DFT results

Compound  Space group  Case  Theory  Calculated min. direct gap [eV]  experiment
selenium (Se)  C222$_1$  ε_[100] = +1%, uniaxial  HSE06+D3(BJ)  2.107  unstrained Se (P3221): smallest direct gap = 1.95 eV (at an unstated temperature)
Bi$_3$SbO$_2$S$_4$  Cm  -  GGA-PBEsol  1.120  -
TiSnBa$_2$O$_6$  Fm$\bar{3}$m  ε_[110] = -4.5%, uniaxial  GW (G₀W₀@PBE)  4.790  -
WGa$_3$Sc$_3$O$_{12}$  R3  -  GW (G₀W₀@r²SCAN)  5.250  -